Simulation summary

When CaMnBi2 (P4/nmm) is measured, the volume is 28.05 Å³/atom (diffraction).
Task: estimate the PBEsol result for tetragonal CaMnBi2 (space group P4/nmm) (remark: not the ground state).
Answer: cell volume per atom 26 Å3/atom

Task: estimate the GFN1-xTB (tight binding) result for rock-salt GeC (space group Fm-3m).
Answer: density of states within about 0.2 eV of the Fermi energy 0.475 states/eV per atom, mean carrier speed at the Fermi energy 5.470 10⁵ m/s and ΔE (vs. P63/mmc phase) 812.8 meV per atom

Task: estimate the rigid-ion Morse (force field) result for orthorhombic SnGeSi2O8 (space group Imm2) (+2.4% equibiaxial strain in (100)).
Answer: cell volume per atom 10 Å3/atom

Task: estimate the revTPSS result for orthorhombic Ta3VC4 (space group Pmmm) (at the lattice parameters of Ta3NbC4).
Answer: density of states within about 0.2 eV of the Fermi energy 0.410 states/eV per atom

Task: estimate the B3PW91 result for monoclinic ordered Sn0.125Si0.875 (space group Pm) (+1% equibiaxial strain in (001)).
Answer: calculated smallest direct gap 1.142 eV

In the lab, GaSe (P-6m2) shows a bulk modulus of 34 GPa (give or take 2, by compression).
Q: What does LDA give for epsilon-gallium selenide?
A: The K_0 is 32 GPa.

Q: What does GFN1-xTB (tight binding) give for rhombohedral ordered GaP0.2As0.8 (space group R3m) (+1% equibiaxial strain in (0001))?
A: The cell volume per atom is 24 Å3/atom.

Q: What does PET-OMAD-S (machine-learned potential) give for trigonal Na3BrI2 (space group P-3m1) (+3% equibiaxial strain in (0001))?
A: The cell volume per atom is 32 Å3/atom.

Task: estimate the SevenNet-0+D3(BJ) (machine-learned potential) result for monoclinic Sc5AlN6 (space group C2/m).
Answer: minimum optical phonon frequency ω_min at the Γ point (imaginary modes negative) 133.1 cm^-1

Q: What does PBE give for hexagonal HfCrN2 (space group P-6m2) (at the lattice parameters of HfWN2) (remark: doubtful)?
A: The density of states within about 0.2 eV of the Fermi energy is 0.415 states/eV per atom and the mean carrier speed at the Fermi energy is 1.496 10⁵ m/s.

Q: What does PBE give for tetragonal IrCoNiSi6 (space group I4mm) (+3% equibiaxial strain in (001))?
A: The strain perpendicular to the (001) plane is -3.845 %.

Q: What does LAK give for tetragonal SrPbHf2O6 (space group P4/mmm) (remark: doubtful: it includes the strain energy of another functional's geometry)?
A: The formation energy per atom is -3.3 eV atom⁻¹.

Q: What does PBE give for Sr2MoO4 (space group I4/mmm) (at 6 GPa)?
A: The cell volume per atom is 14 Å3/atom.

Q: What does PBEsol give for Ge3N4 (space group I-43d) (-1.2% uniaxial strain along [110])?
A: The cell volume per atom is 11 Å3/atom.

Task: estimate the rev-vdW-DF2 result for InAlPI (space group P4mm).
Answer: formation energy per atom -0.1 eV atom⁻¹

Q: What does PBE give for CoNi3Cu8 (space group Pm-3m) (-1.2% biaxial strain in the (110) plane)?
A: The density of states within about 0.4 eV of the Fermi energy is 0.877 states/eV per atom, the spin polarization near the Fermi level is -25.24 %, the max. atomic spin moment m_s is 1.618 Bohr magnetons, the strain energy E_s is 0.918 meV per atom and the mean in-plane stress σ_∥ (positive = tensile) is -0.914 GPa.

Task: estimate the PBEsol result for orthorhombic iridium monosilicide.
Answer: density of states within about 0.4 eV of the Fermi energy 0.396 states/eV per atom

Q: What does GFN1-xTB (tight binding) give for tetragonal Si2CGe (space group I-42d) (under biaxial strain of +2% in the (001) plane, other dimensions fixed)?
A: The minimum optical phonon frequency ω_min at the Γ point (imaginary modes negative) is 152.4 cm^-1.

Task: estimate the vdW-DF-cx result for orthorhombic PtNiSi2 (space group Pmc2_1) (+3.6% uniaxial strain parallel to [010]).
Answer: density of states within about 0.2 eV of the Fermi energy 0.296 states/eV per atom

Task: estimate the PBEsol result for a 2D sheet of ordered GaSe0.5S0.5.
Answer: mean NN distance 2.396 angstrom, vertical distance between the top and bottom atoms 3.103 angstrom, a-axis lattice constant 3.685 angstrom, length of lattice vector b 9.795 angstrom and mean distance d_avg of the 4 nearest atoms from the Ga site 2.429 angstrom

Q: What does PBEsol give for monoclinic Hf3SiO8 (space group P2/m) (under 8 GPa pressure)?
A: The longest O–neighbour distance in the first coordination sphere is 2.074 angstrom and the volume change is -3.194 %.

Experiment gives Ni3Fe (Pm-3m) a volume of 11.14 Å³/atom (diffraction).
Task: estimate the PBEsol result for tetragonal Ni3Fe (space group I4/mmm).
Answer: cell volume per atom 11 Å3/atom

Task: estimate the SCAN result for monoclinic ordered In0.75Al0.25As (space group Pm) (remark: doubtful: it includes the strain energy of another functional's geometry).
Answer: energy relative to the Cm ordering with 42% unlike pairs 5.159 meV per atom

Q: What does PBE give for monoclinic CaLa2SnO6 (space group P2_1/c)?
A: The cell volume per atom is 15 Å3/atom.

Task: estimate the PBEsol result for tetragonal ordered Ge0.5Sn0.5O2 (space group P-42_1m).
Answer: directionally averaged hole effective mass (harmonic mean) 1.413 mₑ

Q: What does PET-OMat-S+D3(BJ) (machine-learned potential) give for trigonal ordered AlSe0.75S0.25 (space group P3m1)?
A: The formation energy per atom is -0.7 eV atom⁻¹.

Task: estimate the LDA result for trigonal ordered Sn0.2Si0.8C (space group P3m1).
Answer: directionally averaged hole effective mass (harmonic mean) 0.602 mₑ

Task: estimate the PBE result for MgZnSn2O6 (space group R3) (-1.5% biaxial strain in the (0001) plane).
Answer: directionally averaged hole effective mass (harmonic mean) 2.025 mₑ

Q: What does MACE-MPA-0 (machine-learned potential) give for orthorhombic CuAl3 (space group Cmmm)?
A: The G_VRH is 28.70 GPa, the polycrystalline Young's modulus (Hill) is 78.15 GPa, the Poisson's ratio (Voigt–Reuss–Hill average) is 0.361, the speed of sound (longitudinal, polycrystalline) is 5.752 km s⁻¹, the polycrystalline transverse sound velocity is 2.680 km s⁻¹ and the Debye temperature Θ_D from the average sound velocity is 364.2 K.

Q: What does PBE give for tetragonal PrFe4Ga8 (space group I4/mmm)?
A: The cell volume per atom is 15 Å3/atom.

Task: estimate the PBEsol result for tetragonal La2BiScO6 (space group P4/mmm).
Answer: crystallographic density D_x 6.989 g/cm^3, mean NN distance 2.209 angstrom, a-axis lattice constant 4.210 angstrom, c lattice constant 8.415 angstrom and mean distance d_avg of the 6 nearest atoms from the Bi site 2.147 angstrom

Q: What does PBEsol give for Ag2TaNbO6 (space group R3) (+1.5% biaxial strain in the (0001) plane)?
A: The strain energy E_s is 3.712 meV per atom and the mean in-plane stress σ_∥ (positive = tensile) is 3.356 GPa.